DFT results

formula	space group	case	method	remark	result	observed
rhombohedral Ta2Nb2MoC5	R-3m	-	LDA	-	DOS near E_F (about ±0.2 eV) 0.381 states/eV per atom	-
WTe2	-	sheet	GGA-PBE	-	conduction band minimum below the vacuum level 3.11 eV	-
monoclinic Pt3NiV2Si2	Pm	-	GGA-PBE	-	DOS near E_F (about ±0.2 eV) 0.778 states/eV per atom; spin polarisation of the electronic states near the Fermi level 5.45 %; maximum atom-resolved spin moment 0.957 Bohr magnetons	-
hexagonal CrFeNi2P2	P-62m	-	PET-OMat-S (machine-learned potential)	without LO-TO splitting	ω_max(Γ) 430 cm⁻¹	-
trigonal NbW3SSe7	P3m1	under uniaxial strain of +2% in the [1-100] direction	GFN1-xTB (tight binding)	-	mean atomic volume 18.6 Å³/atom	-
gamma-GaSe	R3m	(0001)-plane biaxial strain: +1.5%	PBE+D3(BJ)	-	a-axis length 3.830 Å; lattice parameter c 23.52 Å; theoretical density 4.958 g/cm3; average nearest-neighbor distance 2.470 Å; shortest bond length from Ga to its first coordination sphere 2.447 Å; maximum first-shell Ga–neighbour separation r_max 2.493 Å	unstrained GaSe (3-layer polytype, R3m): a = 3.755, c = 23.92 Å; unstrained GaSe (hexagonal): density 5.03 g/cm³ (300 K)
ZrNbSi4	P2/c	-	GGA-PBEsol	-	DOS near E_F (about ±0.4 eV) 0.275 states/eV per atom	-
monoclinic IrPt2NiSi4	Pm	(001)-plane biaxial strain: -4.5%	PET-OMat-S (machine-learned potential)	-	mean atomic volume 13.7 Å³/atom	-
orthorhombic VWO5	Pmm2	-	r²SCAN	-	DOS near E_F (about ±0.4 eV) 0.189 states/eV per atom; spin polarisation of the electronic states near the Fermi level 32.02 %; maximum atom-resolved spin moment 0.640 Bohr magnetons	-
NbSSe	-	freestanding sheet, biaxial in-plane strain ε = +2%	GGA-PBEsol	without LO-TO splitting	ω_max(Γ) 357 cm⁻¹	-
orthorhombic ordered CrCl1.5I1.5	Amm2	-	GGA-PBE	-	magnetic moment 0.75 μ_B/atom	-
monoclinic MnSbSe2I	C2/m	ferromagnetic	LDA	-	calculated band gap E_g 0.19 eV	-
orthorhombic Ba3ZrSn2O9	Cmmm	-	GGA-PBE	-	mean atomic volume 14.8 Å³/atom	-
orthorhombic InAlPAs	Pmm2	under uniaxial strain of +1% in the [100] direction	HSE06	-	calculated E_g (direct) 1.844 eV	-
alpha-WO3	P4/ncc	-	GGA-PBEsol	-	enthalpy of formation -2.20 eV per atom	WO3 (P21/c): formation enthalpy -842.9 kJ/mol, or -2.184 eV/atom
rhombohedral GaSc2In2N5	R3m	-	PET-OMAD-S+D3(BJ) (machine-learned potential)	-	lowest optical phonon frequency at Γ (imaginary shown as negative) 79.32 cm⁻¹	-
MnFe4Co5	P2/m	-	GGA-PBEsol	doubtful	DOS near E_F (about ±0.2 eV) 1.591 states/eV per atom; spin polarisation of the electronic states near the Fermi level 28.03 %; maximum atom-resolved spin moment 1.904 Bohr magnetons	-
orthorhombic TiSnO4	Pnc2	-	GLLB-SC	-	electron effective mass m* 1.11 m_0	-
cubic C	Fd-3m	(110)-plane biaxial strain: +3%	PET-OMat-S+D3(BJ) (machine-learned potential)	without LO-TO splitting	ω_max(Γ) 1259 cm⁻¹	unstrained C (diamond, Fd-3m): highest zone-centre phonon 1332 cm⁻¹ (single crystal, Raman)
trigonal CoAl2	P-3m1	-	r²SCAN	-	magnetic moment 0.28 μ_B/atom	-
rhombohedral ZnGeN2	R3m	(0001)-plane biaxial strain: +0.8%	PET-MAD-S 1.6 (machine-learned potential)	-	mean atomic volume 11.7 Å³/atom	unstrained ZnGeN2 (Pna21): volume 11.40 Å³/atom (diffraction)
Mn2P2O7	C2/m	started as C2	LDA	not the ground state	maximum atom-resolved spin moment 4.055 Bohr magnetons; ΔE relative to C2/m 0.01 meV atom⁻¹	-
Cu2As2O7	C2	-1% biaxial strain in the (100) plane	GGA-PBE	not the ground state	a-axis length 7.572 Å; lattice constant b 8.265 Å; lattice parameter c 4.974 Å; theoretical density 4.486 g/cm3; average nearest-neighbor distance 1.743 Å; shortest bond length from As to its first coordination sphere 1.681 Å	unstrained Cu2As2O7 (monoclinic): density 4.67 g/cm³
tetragonal Ag2Li2OI2	I4/mmm	-	PBEsol+D3	-	calculated E_g (direct) 2.071 eV	-
orthorhombic TiF2Br2	Cmmm	(010)-plane biaxial strain: +1%	PET-OMAD-S+D3(BJ) (machine-learned potential)	-	mean atomic volume 23.7 Å³/atom	-
hexagonal WSeS	P-6m2	(0001)-plane biaxial strain: +2.4%	PBE+D3(BJ)	-	mean atomic volume 19.4 Å³/atom	-
orthorhombic W2C	Pbcn	-	r²SCAN	-	enthalpy of formation -0.03 eV per atom	W2C (phase not stated): formation enthalpy -0.0911 eV/atom (298 K, combustion calorimetry)
NiCu2Zn	P4/mmm	+0.8% uniaxial strain along [110]	GGA-PBE	-	a-axis length 3.622 Å; lattice parameter c 3.688 Å; theoretical density 8.621 g/cm3; average nearest-neighbor distance 2.552 Å; shortest bond length from Cu to its first coordination sphere 2.552 Å; maximum first-shell Cu–neighbour separation r_max 2.585 Å	unstrained NiCu2Zn (P4/mmm): a = 3.635, c = 3.635 Å (diffraction)
rhombohedral ordered GaTe0.5Se0.5	R3m	at 8 gigapascals	revPBE+D3(BJ)	-	lowest optical phonon frequency at Γ (imaginary shown as negative) 59.40 cm⁻¹	-
GeSi2C2Sn	Cm	-1.5% biaxial strain in the (100) plane	GGA-PBE	-	maximum first-shell Si–neighbour separation r_max 1.994 Å; ε_⊥ (normal to the (100) plane) 0.721 %	-
cubic HgZn2Sn	F-43m	at 1 gigapascals	GGA-PBEsol	-	mean atomic volume 20.0 Å³/atom	-
GeSe	-	freestanding sheet, uniaxial ΔL/L_0 = +0.8% along the in-plane direction orthogonal to a shortest lattice vector	GGA-PBE	-	average nearest-neighbor distance 2.564 Å; thickness t measured between outermost atomic centres 1.440 Å; shortest bond length from Se to its first coordination sphere 2.564 Å; maximum first-shell Se–neighbour separation r_max 2.573 Å; in-plane strain perpendicular to the loading direction -0.162 %	-